Computed values

wurtzite AlAs; r2SCAN; V/N: 22.9 Å^3/atom [experiment: AlAs (F-43m): volume 22.67 Å³/atom (diffraction)]
Li2AgCl3 (Immm), +2.4% (100) biaxial strain; PBEsol (remark: doubtful); mh* (harmonic average over directions): 1.305 m_e